First-principles data

We ran LDA on hcp Rh (P63/mmc) and found that its Debye temperature Θ_D from the average sound velocity is 438.7 K. In the lab, Rh (Fm-3m) shows a Debye temperature of 480 K (low-temperature value).
When Ti4InN2S (P-6m2) is calculated with LDA (remark: doubtful: it includes the strain energy of another functional's geometry), the enthalpy of formation is -1.64 eV per atom.
We ran WC on the sodium lithium gold iodide NaLi2AuI4 (I-42m, tetragonal) and found that its Debye temperature Θ_D from the average sound velocity is 70.75 K.
When CsCl-type RhZn is calculated with PBEsol, the theoretical E_g is 0.00 eV.
When Ge2 Mg1 O6 Ru1 (C2/m, monoclinic) is calculated with HSE03 (remark: doubtful), the theoretical smallest direct gap is 1.525 eV.
We ran DD-r²SCANH on the barium strontium zinc oxide BaSr2Zn3O6 (C2, monoclinic) (under 1.5 GPa) and found that its theoretical E_g is 5.08 eV.
When ordered Sr0.5Ca0.5AlSiO4F (C2, monoclinic) is calculated with LDA (remark: doubtful: it includes the strain energy of another functional's geometry), the enthalpy of formation is -3.46 eV per atom.
When C1 Ge5 Si2 (P3m1, trigonal) is calculated with r²SCAN-L, the electronic DOS in a window of about ±0.2 eV centered on the Fermi energy is 0.070 states/eV per atom.
When antiperovskite Ca3PbO (Pm-3m, cubic) is calculated with SG4, the atomic volume is 22.3 A^3/atom. When it is measured, the volume is 22.77 Å³/atom (diffraction).
When Be3 Hg1 S2 Se2 (Pmm2, orthorhombic) ((001) in-plane biaxial strain of -0.8%) is calculated with r2SCAN, the lowest zone-centre optic mode frequency (negative when imaginary) is 26.42 cm⁻¹, the orientationally averaged electronic relative permittivity ε_r,∞ is 6.326 and the static refractive index n(0) averaged over directions is 2.515.
We ran PBEsol on intermetallic MnGaAl2 (I4/mmm, tetragonal) and found that its enthalpy of formation is -0.16 eV per atom.
We ran PBEsol on the scandium silver aluminum germanide Sc3AgAl3Ge2 (P-62m, hexagonal) and found that its K_0 is 98 GPa.
We ran PET-MAD-S 1.6 (machine-learned potential) on MgGeF6 (magnesium hexafluorogermanate) (Fm-3m, cubic) and found that its longitudinal wave speed c_L in a polycrystal is 6.772 km/s, its transverse acoustic velocity v_T in polycrystalline form is 3.790 km/s and its Debye temperature Θ_D from the average sound velocity is 529.3 K.
When Bi1 La1 Na2 S1 Se3 (Pm, monoclinic) is calculated with PBEsol (remark: doubtful), the effective mass of electrons is 0.34 mₑ.
We ran HISS on LiNbO3-type magnesium titanium trioxide (R3c, rhombohedral) and found that its theoretical E_g is 6.00 eV. As measured, MgTiO3 (R-3) has a band gap of 3.7 eV (298 K).
When Be1 Cd1 Se1 Te1 (Pmm2, orthorhombic) ([001] axis strained uniaxially by +0.5%) is calculated with PBEsol (remark: without LO-TO splitting), the maximum zone-center phonon frequency (no LO-TO splitting) is 466 cm⁻¹.